How well do first-principles methods describe C4H11GaN2S2 (P21/c)?

Volume
- calculated, r2SCAN+rVV10: 9.71 Å³/atom
- measured: 9.99 Å³/atom (298 K, diffraction)